First-principles data

DFT (PBE) predicts that wurtzite GaP has an electron effective mass of 0.18 m₀. When GaP (zincblende, F-43m) is measured, the electron mass is 0.34 m_e.

WC predicts that Cs2TlFeF6 (Fm-3m) has a magnetization M of 0.50 μB/atom.

DFT (PBEsol) gives orthorhombic ordered LiCl0.8Br0.2 (Immm, #71) (under biaxial strain of +1.2% in the (010) plane) a lattice parameter a of 3.672 Å, a b-axis lattice constant of 5.104 Å, a unit-cell parameter c of 18.38 Å, a calculated density of 2.472 g/cm³, an average nearest-neighbor distance of 2.539 Å and a minimum distance from Br to its nearest neighbors of 2.552 Å.

DFT (PBEsol) predicts that a sheet of MgH2O2 has an electron affinity χ of 1.20 eV.

PBE0 gives rock salt SnTe a calculated Eg (direct) of 0.869 eV. Experiment gives it a band gap of 0.2 eV.

DFT (PBEsol) predicts that monoclinic PtNiSi (Pm, #6) has an atomic volume of 12.7 A^3/atom.

r²SCAN+D3(BJ)-ATM gives orthorhombic AlB3N4 (Imm2, #44) (at 6 GPa) (remark: doubtful) a directional harmonic mean hole mass ⟨1/mh*⟩⁻¹ of 1.133 m₀.

PBE+D3(BJ) predicts that monoclinic ordered W0.5Mo0.5S2 (Pm, #6) has an atomic volume of 17.3 A^3/atom.